WSeTe in P63mc, -1% uniaxial strain along [11-20]; PBE+D3(BJ); lattice constant a: 3.382 Å; lattice constant c: 13.26 Å; density: 9.926 g/cm³; mean distance to the nearest neighbour: 2.598 Å; shortest distance from Se to its first shell of neighbours: 2.540 Å; longest distance from Se to its first shell of neighbours: 2.547 Å
ordered BaZr0.5Ti0.5O3 in P4/mmm, -1.5% [001] uniaxial strain; GGA-PBEsol; theoretical smallest direct gap: 2.046 eV
Cu5 In3 O4 in C2/m, 20 GPa; r²SCAN; theoretical band gap: 0.00 eV
C4 Fe1 Sc3 in Immm; GGA-PBEsol; volume: 10.8 Å³ per atom [expt.: volume 11.16 Å³/atom (293 K, diffraction)]